Computed values

[r²SCAN] F6GaK2Li [Fm-3m, #225], pressure: 5 GPa: atomic volume = 11.6 Å³ per atom
[r2SCAN+SOC] BaSrAu3Al4As [Pmm2]: atomic volume = 21.9 Å³ per atom
[OFR2] Zn2Ge3O8 [C2/m]: atomic volume = 10.4 Å³ per atom [experimental value: Zn2Ge3O8 (P4332): volume 10.65 Å³/atom (diffraction)]
[GGA-PBEsol] O7Si2Y2 [Fd-3m, #227], uniaxial [110] strain of +0.5%: atomic volume = 10.1 Å³ per atom [experimental value: unstrained O7Si2Y2 (C2/m): volume 12.92 Å³/atom (280 K, diffraction)]
[GGA-PBEsol] Al5Ni3 [C2/m, #12]: atomic volume = 13.0 Å³ per atom
[r2SCAN+rVV10] Al5IrNiRu3 [P4mm, #99]: atomic volume = 12.9 Å³ per atom
[rev-vdW-DF2] Ga7InSSe7 [P3m1, #156], biaxial ε∥ = +1%, (0001) plane: atomic volume = 25.5 Å³ per atom
[PET-MAD-S 1.6 (machine-learned potential)] Pb5S5SeSn [Pm, #6], uniaxial [100] strain of -1%: atomic volume = 27.1 Å³ per atom
[BEEF-vdW] S2Ta [R-3m, #166]: atomic volume = 21.3 Å³ per atom [experimental value: S2Ta (Fmm2): volume 35.06 Å³/atom (diffraction)]
[HSE] Zn2Cd4Se3Te3 [Cm]: atomic volume = 29.9 Å³ per atom
[r²SCAN] sigma-phase AlTa2, biaxial ε∥ = +1.2%, (001) plane: atomic volume = 17.3 Å³ per atom
[GGA-PBEsol] HgMg3S6Zn2 [Cm, #8]: atomic volume = 21.8 Å³ per atom
[r²SCAN] Zn2Ge2PAs3 [Fmm2]: atomic volume = 21.8 Å³ per atom
[r²SCAN] CoReAs2 [P63/mmc]: atomic volume = 14.7 Å³ per atom
[PET-MAD-S 1.6+D3(BJ) (machine-learned potential)] alpha-As2Te3 [C2/m, #12], uniaxial [001] strain of +1%: atomic volume = 29.5 Å³ per atom [experimental value: unstrained As2Te3 (C2/m): volume 28.35 Å³/atom (300 K, diffraction)]
[LAK] Ca4Mg2As2BiSb [Cm]: atomic volume = 28.9 Å³ per atom
[r²SCAN] Na2NbO4Tl [I-42m, #121]: atomic volume = 16.4 Å³ per atom
[r²SCAN] SiGe5 [P21/m]: atomic volume = 22.3 Å³ per atom
[PET-OMat-S (machine-learned potential)] In4NSb3 [R3m]: atomic volume = 31.2 Å³ per atom
[AM05] Ca3RhO6 [Fm-3m]: atomic volume = 13.2 Å³ per atom
[PET-OMAD-S (machine-learned potential)] AgGaLa2 [Fm-3m, #225]: atomic volume = 26.1 Å³ per atom
[r²SCAN] B2Co3Ho [P6/mmm, #191]: atomic volume = 10.6 Å³ per atom [experimental value: volume 10.99 Å³/atom (diffraction)]
[HSE03] Ba4SiSn8TlZn6 [I-42m, #121]: atomic volume = 26.9 Å³ per atom
[r2SCAN+rVV10] Cl6Mg2Mn [C2/m, #12], spins antiparallel between neighbouring (001) planes: atomic volume = 22.1 Å³ per atom
[GGA-PBEsol] CsCl-type OZn: atomic volume = 9.2 Å³ per atom [experimental value: OZn (P63mc): volume 11.90 Å³/atom (293 K, diffraction)]
[GGA-PBEsol] CrPt6W [Pmm2, #25]: atomic volume = 14.7 Å³ per atom
[PET-OMat-S (machine-learned potential)] HfO4Ta [P-421m, #113]: atomic volume = 12.4 Å³ per atom
[HSE] Au2CoInPd [P3m1, #156]: atomic volume = 18.5 Å³ per atom
[r²SCAN] MoRuCo [P63/mmc]: atomic volume = 13.0 Å³ per atom
[r²SCAN] GaU [Cmmm, #65], Cmmm symmetry prior to relaxation (remark: doubtful): atomic volume = 20.0 Å³ per atom [experimental value: GaU (Cmcm): volume 21.03 Å³/atom (diffraction)]
[HSE06+D3] GaS [P-3m1, #164]: atomic volume = 21.8 Å³ per atom [experimental value: GaS (P63/mmc): volume 21.57 Å³/atom (diffraction)]
[MACE-MPA-0 (machine-learned potential)] AuSi2 [Pbca, #61]: atomic volume = 17.6 Å³ per atom